DFT results

When Co2Ir4GaAl in P4/mmm, No. 123 is calculated with LDA, the volume is 12.8 A^3/atom.

When C6H14F2N2O10Sn2 in P-1, No. 2 (at 1 GPa) is calculated with r²SCAN+rVV10, the volume is 9.0 A^3/atom. In experiments on C6H14F2N2O10Sn2 (P-1) at ambient pressure, the volume is 9.83 Å³/atom (diffraction).

We ran LDA on Cr2MoSe4Te2 in P3m1 (at 1.5 GPa) (remark: not the ground state; doubtful) and found that its volume is 20.1 A^3/atom.

We ran rVV10 on MoTi2SnS8 in P3m1, No. 156 and found that its volume is 20.6 A^3/atom.

We ran GGA-PBEsol on Nb2Co2In in P4/mbm, No. 127 and found that its volume is 14.9 A^3/atom.

We ran r²SCAN on LuZrSi2 in Amm2, No. 38 and found that its volume is 18.6 A^3/atom.

When RuNi7Si8 in Cm is calculated with r²SCAN, the volume is 12.2 A^3/atom.

When Ba4RhAu in C2/m, No. 12 is calculated with GGA-PBEsol, the volume is 43.0 A^3/atom.

When In5GaAlSb7 in R3m, No. 160 is calculated with PET-MAD-S 1.6 (machine-learned potential), the volume is 26.7 A^3/atom.

We ran GGA-PBEsol on ZrAu6Al in P4/mmm and found that its volume is 17.3 A^3/atom.

When Li2ZnTi3O8 in P2_13, No. 198 (-1.6% biaxial strain in the (001) plane) is calculated with r²SCAN, the volume is 10.2 A^3/atom.

We ran GGA-PBEsol on La2P in I4/mmm, No. 139 (-0.75% biaxial strain in the (001) plane) and found that its volume is 25.8 A^3/atom.

When TiTa5Ge3 in R3, No. 146 is calculated with GGA-PBEsol, the volume is 17.5 A^3/atom.

When Ru2CoAl4 in R-3m, No. 166 is calculated with GGA-PBEsol, the volume is 14.0 A^3/atom.

When AuIn in P2_1/m, No. 11 is calculated with PET-MAD-S 1.6 (machine-learned potential), the volume is 21.3 A^3/atom.

We ran r²SCAN+D3(BJ) on C8H26In2N4 in P-1 and found that its volume is 8.9 A^3/atom.

When Ru2CuAl6 in C2/c, No. 15 (-1.5% uniaxial strain along [010]) is calculated with HSE (remark: doubtful: the cells may differ in a second way, such as a distortion that only some of them made, so their differences needn't come from the stated change), the volume is 16.5 A^3/atom.

We ran HSE on Hf4Pd3Au in Pm, No. 6 and found that its volume is 19.0 A^3/atom.

When V3Ni2GeSi4 in Amm2 is calculated with GGA-PBEsol, the volume is 12.4 A^3/atom.

We ran LDA on LiHfRhGe in F-43m, No. 216 and found that its volume is 14.3 A^3/atom.

We ran LDA on PbCd3S4 in Pm, No. 6 and found that its volume is 24.8 A^3/atom.

We ran PET-MAD-S 1.6 (machine-learned potential) on Na2AgTlF6 in R3, No. 146 (-3% biaxial strain in the (11-20) plane) and found that its volume is 14.4 A^3/atom.

When Na2SnCl6 in Fm-3m, No. 225 is calculated with MACE-MPA-0 (machine-learned potential), the volume is 27.7 A^3/atom.

We ran MS1 on In3BN2P2 in P3m1 (-2.4% biaxial strain in the (0001) plane) and found that its volume is 16.6 A^3/atom.